First-principles data

| crystal | symmetry | case | functional | remark | result | expt. |
|---|---|---|---|---|---|---|
| orthorhombic Ta2NbGe6 | C222, No. 21 | - | LDA | doubtful: it includes the strain energy of another functional's geometry | energy of mixing ΔE_mix (reference states: TaGe2 and NbGe2, both in space group P3212) -1.092 meV per atom | - |
| tetragonal MgZn4S5(100) surface | I-4, No. 82 | 17.1 Å thick film | PBE | - | valence band maximum below the vacuum level 6.01 eV | - |
| HfTaC2 | P4/mmm | F substituting for C (next to 2 Hf and 4 Ta), 1 in 16 | AM05 | - | DOS within ~0.4 eV of E_F 0.285 states/eV per atom | - |
| orthorhombic WMn2B4(010) surface | Immm, No. 71 | 6.2 Å thick film | r2SCAN | - | DOS within ~0.2 eV of E_F 0.312 states/eV per atom; spin polarization near E_F 26.00 %; highest spin magnetic moment among all atomic sites 3.176 μB | - |
| orthorhombic LaYTe6 | Amm2, No. 38 | atomically thin sheet, 1 ML | PBE+D3(BJ) | - | electron work function 4.86 eV | - |
| orthorhombic Ta2WMoP4 | Amm2, No. 38 | point defect Te(P) (next to 1 Mo, 4 Ta and 1 W), 1 out of 12 | r2SCAN | - | substitution energy 3.21 eV | - |
| β-KBiS2(11-20) surface | - | 10.2 Å thick film | LAK | doubtful: it includes the strain energy of another functional's geometry | surface formation energy 0.50 J/m^2 | - |
| Bi2Sb2SeTe5 | Cm | neutral Bi vacancy (site 1 of 2), 30-atom cell | LDA | doubtful | net spin magnetisation per cell 0.001 μB; highest spin magnetic moment among all atomic sites 0.000 μB | - |
| cubic GaP | - | neutral point defect P(Ga), 32-atom supercell | r2SCAN | - | avg. 1NN radial relaxation around the defect (+ outward, − inward) 0.061 Å; maximum host-atom displacement 0.061 Å | - |
| orthorhombic HfTiSi4(110) surface | F222, No. 22 | 8.4 Å thick film | PBE | - | electron work function 4.11 eV | - |
| monoclinic TaWS2Se2 | Pm, No. 6 | atomically thin sheet, 1 ML | PBE+D3(BJ) | - | DOS within ~0.2 eV of E_F 0.501 states/eV per atom | - |
| zircon-type YVO4 | - | - | WC | - | mean atomic volume 13.2 A^3/atom | volume 13.28 Å³/atom (diffraction) |
| rhombohedral Ti4C3N | R-3m, No. 166 | neutral point defect Va(C) (site 2 of 2), 32-atom supercell | BLYP | - | DOS within ~0.4 eV of E_F 0.283 states/eV per atom | - |
| monoclinic HfTiO4(001) surface | P2_1, No. 4 | 15.2 Å thick film | PBE | - | EA 1.19 eV | - |
| PtNi3 | - | (111) slab, ca. 8 Å thick, outermost platinum exchanged for germanium | r2SCAN | - | net spin moment 0.54 μB/atom | - |
| GeSi11 | Pmm2 | As substituting for Si (site 2 of 7), 1 in 22 | PBEsol | - | computed largest gap near E_F 0.291 eV; computed ε(lowest unoccupied) − ε(highest occupied) 0.000 eV | - |
| rhombohedral FePdSi4 | R-3m, No. 166 | - | AM05 | - | DOS within ~0.4 eV of E_F 0.363 states/eV per atom | - |
| BPC2 | P2221 | (110) surface, 8.6 Å film | PBEsol | - | valence band maximum below the vacuum level 5.07 eV | - |
| fcc In | - | - | PBEsol | - | mean atomic volume 25.3 A^3/atom | In (I4/mmm): volume 26.02 Å³/atom (diffraction) |
| trigonal InGaP2(11-20) surface | P3m1, No. 156 | 4.0 Å thick film | PBE | - | computed min. direct gap 2.001 eV | bulk Ga0.5In0.5P (alloy, F-43m): band gap 1.85 eV (direct) |
| hexagonal RbVCl3 | P6_3/mmc, No. 194 | point defect S(Cl), 5.56% S substitution | PBE | - | computed largest gap near E_F 0.259 eV; computed ε(lowest unoccupied) − ε(highest occupied) 0.203 eV | - |
| face-centered cubic Mg | - | neutral point defect Va(Mg), 27-atom supercell | PBEsol | - | DOS within ~0.4 eV of E_F 0.503 states/eV per atom | - |
| ilmenite-type LiTaO3 | R-3, No. 148 | - | HSE06 | - | computed electronic band gap 6.00 eV | LiTaO3 (R3c): band gap 4.6 eV |
| InGaS2 | R3m | sheet, 1 layer | SCAN | doubtful | valence band maximum below the vacuum level 6.82 eV | - |
| HfZrTi2N4 | I4/mmm | (100) surface, 6.6 Å film | PBE | - | DOS within ~0.2 eV of E_F 0.415 states/eV per atom | - |
| trigonal Ge2Sb2S5 | P-3m1, No. 164 | atomically thin sheet, 2L | GLLB-SC | - | computed electronic band gap 0.87 eV | - |
| orthorhombic MgCdZn2O4(010) surface | Amm2, No. 38 | 3.9 Å thick film | PBEsol | - | electron work function 5.67 eV | - |
| orthorhombic RuPdGe2(010) surface | Pmn2_1, No. 31 | 17.4 Å thick film | PW91 | - | electron work function 4.74 eV | - |
| brucite MgH2O2 | P-3m1, No. 164 | atomically thin sheet, 3L | LDA | - | computed min. direct gap 3.415 eV | - |
| rhombohedral LaYAl2O6 | R32, No. 155 | neutral point defect Va(O) (5-fold site), 40-atom simulation cell, with respect to the elemental phases | SevenNet-0 (machine-learned potential) | - | formation energy 7.52 eV | - |
| rhombohedral ScTlSe2(11-20) surface | R-3m, No. 166 | 5.8 Å thick film | PBEsol | - | valence band maximum below the vacuum level 4.44 eV | - |
| rhombohedral GaAlP2 | R3m, No. 160 | point defect N(P) (next to 3 Al and 1 P), 1 out of 14 | PBE+D3 | doubtful: it includes the strain energy of another functional's geometry | substitution energy 0.08 eV | - |